Simulation summary

Q: What does SOGGA give for La₂MnIr₃As₄ [P4̄m2, No. 115]?
A: The magnetization M is 0.3 Bohr magnetons per atom.

Q: What does r2SCAN give for Zn₆Te₅Se [C2/m, No. 12]?
A: The E_form is -0.3 eV per atom.

Q: What does HSE06 give for IrAsTe [Pca2₁, No. 29] (-1.5% uniaxial strain along [010])?
A: The average volume per atom is 19 A^3/atom.

Task: estimate the PBEsol result for Sc6ZrTi [Pmm2].
Answer: E_form 0.0 eV per atom

Q: What does HISS give for LuIrAl [P6̄2m, No. 189]?
A: The calculated bandgap is 0.0 eV.

Q: What does PBEsol give for TlMnF₃ [Pm3̄m, No. 221] (remark: doubtful)?
A: The mh* (harmonic average over directions) is 2.881 m_0.

Q: What does PBEsol give for Rb₃NiH₆ [Fm3̄m, No. 225]?
A: The E_form is -0.2 eV per atom.

Task: estimate the HSE06 result for Cu₄LiAl [C2/m, No. 12] (-1% uniaxial strain along [001]).
Answer: calculated bandgap 0.0 eV

Q: What does PBEsol give for K₂TeBr₆ [I4/m, No. 87]?
A: The E_form is -1.2 eV per atom.

Task: estimate the PBEsol result for Mg₂NiLi [Fm3̄m, No. 225].
Answer: C44 45.68 GPa, VRH Poisson's ratio 0.260, polycrystalline longitudinal elastic wave velocity vl 5.752 km/s, aggregate shear-wave velocity VS 3.276 km/s and Debye characteristic temperature from elastic data 434.4 K

Q: What does HSE06+D3(BJ) give for I [I4/mmm, No. 139]?
A: The calculated bandgap is 0.0 eV.
When I (Cmce) is measured, the band gap is 1.3 eV.

Task: estimate the r²SCAN+D4 result for BSe [R3̄m, No. 166] (at 4 GPa).
Answer: average volume per atom 15 A^3/atom

Q: What does r²SCAN+D3(BJ) give for ZrTaSTe₃ [P3m1, No. 156]?
A: The E_form is -0.9 eV per atom.

Q: What does MACE-MPA-0 (machine-learned potential) give for LaSc₃As₄Te₄ [Pm, No. 6]?
A: The E_form is -1.0 eV per atom.

Task: estimate the PBEsol result for La₅TlSe₄ [I4/m, No. 87].
Answer: average volume per atom 29 A^3/atom

Task: estimate the PBEsol result for RbLiSe [P4/nmm, No. 129] (-2.4% uniaxial strain along [100]).
Answer: average volume per atom 25 A^3/atom

Task: estimate the rVV10 result for C₂₂H₁₇N [C2, No. 5] (at 2 GPa).
Answer: average volume per atom 8 A^3/atom
As measured, C22H17N (C2) at ambient pressure has a volume of 9.67 Å³/atom (133 K, diffraction).

Q: What does HISS give for Y2Cu4As5 [I4/mmm] (+1.6% uniaxial strain along [110])?
A: The density of states within about 0.4 eV of the Fermi energy is 0.234 states/eV per atom.

Q: What does vdW-DF-C09 give for Cr₂GaN [R3m, No. 160] (spins alternating (11-20) planes)?
A: The magnetization M is 0.0 Bohr magnetons per atom.

Task: estimate the SevenNet-l3i5 (machine-learned potential) result for AgPd4Sn [F-43m] (on the lattice of AgCu4Sn).
Answer: bulk modulus B 388 GPa

Task: estimate the LC-ωPBE result for COTe [R3m, No. 160].
Answer: calculated bandgap 8.9 eV

Task: estimate the WC result for Pb4SSe3 [P4/mmm] (remark: doubtful: the gap is so narrow that the bands may be crossed or inverted).
Answer: calculated minimum direct band gap 0.112 eV

Q: What does HSE06 give for CoPdAs [P4/nmm] (remark: doubtful: it includes the strain energy of another functional's geometry)?
A: The E_form is -0.3 eV per atom.

Task: estimate the PET-OMat-S (machine-learned potential) result for Ti₅MoSi₂ [P4̄m2, No. 115].
Answer: E_form -0.5 eV per atom

Task: estimate the AK13 result for HfSi3C4 [P-43m] (Imm2 order with 50% unlike pairs).
Answer: imaginary refractive index (193 nm) 2.217, isotropically averaged refractive index n(λ → ∞) 2.889 and extraordinary minus ordinary refractive index 0.000

Task: estimate the PET-MAD-S 1.6 (machine-learned potential) result for In₃Te₂ [R3̄m, No. 166] (remark: without LO-TO splitting).
Answer: highest optical phonon frequency at Γ 101 cm^-1

Task: estimate the r2SCAN result for In₄NP₂As [P3m1, No. 156].
Answer: average volume per atom 24 A^3/atom

Q: What does revTPSS give for PbHg₂S₂Se [Cmc2₁, No. 36] (remark: doubtful: it includes the strain energy of another functional's geometry)?
A: The E_form is -0.2 eV per atom.

Q: What does optB88-vdW give for AgGeSeF [P4/nmm, No. 129]?
A: The E_form is -0.8 eV per atom.

Q: What does HSE06 give for Hf4TiSe5Te5 [P3m1]?
A: The calculated bandgap is 0.0 eV.

Q: What does PBEsol give for WMoGeSi3 [P4mm] (+2.25% biaxial strain in the (001) plane)?
A: The average volume per atom is 14 A^3/atom.

Q: What does PET-OMat-S (machine-learned potential) give for Mg₇S₅Se₂ [R3̄m, No. 166]?
A: The C44 is 46.74 GPa, the VRH Poisson's ratio is 0.222, the polycrystalline longitudinal elastic wave velocity vl is 6.557 km/s, the aggregate shear-wave velocity VS is 3.919 km/s and the Debye characteristic temperature from elastic data is 486.6 K.